DFT results

compound, space group, case, experiment, functional, remark, result
TaPt2SeS4Te, Cm, -, -, r2SCAN+D3(BJ), -, formation energy -0.59 eV/atom
LiNaK₂SSe, Pmm2, -1% biaxial strain in the (100) plane, -, r²SCAN, -, lowest optical phonon at the zone centre (negative if imaginary) 80.84 cm⁻¹; mean electronic relative permittivity 3.464; long-wavelength refractive index (mean over directions) 1.861
InSc₂C, R3̄m, -, -, SevenNet-0 (machine-learned potential), without LO-TO splitting, highest zone-center phonon frequency 452 cm-1
MoZnO₄, I4₁/a, -, "MoZnO4 (P2/c): optical gap = 3.17 eV (at an unstated temperature, by optical absorption, on a powder of microcrystals)", optB86b-vdW, -, calculated band gap 1.59 eV
Li₂RbKS₂, P4mm, -, -, PBEsol, without LO-TO splitting, highest zone-center phonon frequency 402 cm-1
Zn₅MgO₆, P3̄m1, -, -, WC, -, calculated band gap 1.28 eV
GaInCu₂Se₄, I4̄, "+2% uniaxial strain along [110], other dimensions held", -, SevenNet-0 (machine-learned potential), -, lowest optical phonon at the zone centre (negative if imaginary) 49.77 cm⁻¹
HfZrTiS6, P3m1, -1.5% uniaxial strain along [11-20], -, PET-OMat-S+D3(BJ) (machine-learned potential), without LO-TO splitting, highest zone-center phonon frequency 365 cm-1
RhV, Cmmm, -, -, TASK, -, density of states within about 0.2 eV of the Fermi level 0.572 states/eV per atom; mean Fermi velocity 3.280 10⁵ m/s
TaNbRuN3, Amm2, -, -, vdW-DF3-opt1, -, density of states within about 0.2 eV of the Fermi level 0.356 states/eV per atom
Cd2HfO4, C2/m, -, -, r²SCAN, -, lowest optical phonon at the zone centre (negative if imaginary) 55.88 cm⁻¹; mean electronic relative permittivity 4.578; long-wavelength refractive index (mean over directions) 2.140
GaAlTa₈Ge₂, P422, -, -, HSE06, -, bulk modulus 211 GPa
Ga₂Se₃, I4₁md, +1.2% biaxial strain in the (001) plane, unstrained Ga2Se3 (phase not stated): band gap = 2.0 eV, evGW0@r2SCAN, -, calculated band gap 3.33 eV
GaY₃Se₂, Immm, +2% biaxial strain in the (001) plane, -, HSE03, -, volume 25.2 Å³/atom
Al₂GaInN₄, I4̄2m, +2.4% biaxial strain in the (001) plane, -, mBEEF, -, volume 12.0 Å³/atom
Al₂GaIn₂Sb₅, Imm2, -, -, PBEsol, -, calculated smallest direct gap 0.328 eV
Ti₂HfTe₆, P3̄1m, -1% biaxial strain in the (0001) plane, -, rVV10, -, volume 28.8 Å³/atom
MgRbH₂F, P4/mmm, -, -, HSE06, -, calculated band gap 3.78 eV
Zr₃N₄, R3̄m, -, Zr3N4 (I-43d): volume = 10.94 Å³/atom (diffraction), r²SCAN, -, volume 12.3 Å³/atom
InAl₃Se₄, Pm3̄m, -, -, r²SCAN, doubtful, density of states within about 0.2 eV of the Fermi level 0.466 states/eV per atom
CaBa₂S₃, Immm, -, -, PBEsol, without LO-TO splitting, highest zone-center phonon frequency 228 cm-1
AlGa₂AsSeS₂, Cm, -, -, PBEsol, doubtful: the gap is so narrow that the bands may be inverted, hole mass (harmonic mean over directions) 0.575 m_e
Hg3AsClI2, Pm, -, -, PBEsol, without LO-TO splitting, highest zone-center phonon frequency 219 cm-1
zinc-blende CdS, F-43m, -, CdS (P63mc): static permittivity = 8.9 (300 K), r2SCAN+D4, -, static dielectric constant 8.9